According to r²SCAN, NiHfF6 (R-3) has a ρ of 5.19 g/cm3, an energy relative to competing phases of 16 meV/atom and an E_coh of 5.41 eV/atom. At the r²SCAN level, Zr5O2N (C2/c) shows a ρ of 6.94 g/cm3, an energy relative to competing phases of 51 meV/atom, an E_coh of 6.80 eV/atom and a Fermi-level density of states of 0.43 per eV per atom. At the r²SCAN level, AgMgVO4 (Pnma) shows an electronic part of the relative permittivity at the r²SCAN level of 4.35. According to r²SCAN, Lu2O2S (P-3m1, no. 164) (remark: without LO-TO splitting) has an ω_max(Γ) of 486 cm^-1. According to r²SCAN+rVV10, galenobismutite (Bi2PbS4) has an atomic volume of 25 Å3/atom. In experiments on Bi2PbS4 (Pnma), the volume is 25.03 Å³/atom (diffraction). According to HSE06 with independent particles, the vanadium tungsten oxide V2WO8 (Cm, no. 8) has an Abbe number from the HSE06 band structure of 15.1, an ε∞ (HSE06-IPA) of 4.85 and an α_HSE06(248 nm) of 39.38 per μm. At the r²SCAN level, intermetallic ScHf3Zr2 (10-10) (P-62m, no. 189) shows a specific surface energy of 1.8 J m-2. According to r²SCAN, Y2AsO (R-3m, no. 166) has an atomic volume of 19 Å3/atom. At the r²SCAN level, intermetallic MgPt7 (211) (Fm-3m, no. 225) shows a specific surface energy of 1.9 J m-2. According to HSEsol, Zn3PBr2Cl (Pm) has a calculated direct band gap of 2.69 eV, a calculated Eg (with SOC) of 2.68 eV, a ρ of 3.93 g/cm3 and an energy relative to competing phases of -3 meV/atom. At the r²SCAN, for the best-conducting or the mean polarisation level, HfWSi (Pnma) (remark: above a zero of ε1 at 1.46 eV that is too damped to count) shows a lowest plasmon energy ħω_p (highest-conductivity or averaged polarization) of 20.88 eV. At the r²SCAN level, GaGeO3 (C2/c, no. 15) shows a ρ of 5.20 g/cm3, an energy relative to competing phases of 254 meV/atom and an E_coh of 4.66 eV/atom. According to r²SCAN, intermetallic Y2Pt2In (P4/mbm, no. 127) has a net magnetic moment μ of 0.0 Bohr magnetons per atom. According to Boltzmann equation in the hybrid HSE06, the strontium hafnium oxide Sr2Hf7O16 (R-3, no. 148) has a relative weight of the Wigner coherence term in κ_lat at 300 K (BTE with the HSE06 hybrid functional) of 11.37 %, a ratio of maximum to minimum directional lattice thermal conductivity at 300 K from the Boltzmann transport equation with HSE06 of 1.18, a smallest principal value of the HSE06 BTE lattice thermal conductivity tensor at 300 K of 5.35 W m⁻¹ K⁻¹, a HSE06 average phonon linewidth-to-frequency ratio at 300 K of 2.4 % and a directionally averaged HSE06 κL at 300 K of 5.66 W m⁻¹ K⁻¹. According to r²SCAN, LiOsGe4 (I4/mcm) has an ω_log (r2SCAN) of 14.9 meV, a λL (clean limit, r2SCAN) of 64 nm, a clean-limit coherence length (r2SCAN) of 103 nm, a spread of SC gap Δ(k) over the FS, r2SCAN of 58 % and a r2SCAN product λ⟨ω²⟩ of EPC constant and mean square phonon frequency of 227 meV². According to r²SCAN, intermetallic Hf2Ga3 (I4/mmm, no. 139) has a r.m.s. velocity on the Fermi surface of 5.19 10⁵ m/s, an a-axis plasma frequency of 6.08 eV, a b-axis plasma energy ħω_p of 6.08 eV and a c-axis plasma frequency of 2.97 eV. At the r²SCAN level, HgAg2SiTe2Se2 (110) (C2, no. 5) shows a specific surface energy of 0.2 J m-2. According to r²SCAN, Mn3GeC (I4/mcm, no. 140) has a ρ of 7.12 g/cm3, an energy relative to competing phases of 37 meV/atom, an E_coh of 4.35 eV/atom and a Fermi-level density of states of 0.31 per eV per atom. At the r²SCAN level, the (210) face of hafnium tantalum nitride HfTaN (P4/nmm, no. 129) shows a specific surface energy of 2.4 J m-2. At the an optimally tuned hybrid (PBE-based, with a spin-orbit correction) level, the silver mercury aluminum sulfide AgHg2AlS4 (I-42m, no. 121) shows a calculated smallest vertical gap minus fundamental gap at the optimally tuned hybrid level of 0.01 eV. At the r²SCAN, at 300 K with vibrations level, HfZr3N4 (P-3m1) shows a mean atomic volume at T = 300 K (r²SCAN, lattice vibrations included) of 12.09 Å3/atom. According to HSE06, the lanthanum magnesium manganese oxide La2MgMnO6 (R-3, no. 148) has an ω_max(Γ) in HSE06 without LO-TO splitting of 735 cm^-1, a band strength A of the most intense infrared absorption with the HSE06 hybrid functional of 2123 km/mol per formula unit, a ΣI_IR/V (all modes, HSE06) of 81.39 km/mol per Å³, a HSE06 intensity of the strongest IR band as a share of the total IR intensity of 23 % and a strongest IR-active phonon frequency from the HSE06 hybrid functional of 376 cm^-1. At the r²SCAN level, Pd5GeSb (101) (P4/mmm, no. 123) shows an electron work function of 4.5 eV. According to r²SCANh, chalcopyrite MgSiAs2 (I-42d, no. 122) (remark: without LO-TO splitting) has an ω_max(Γ) of 400 cm^-1.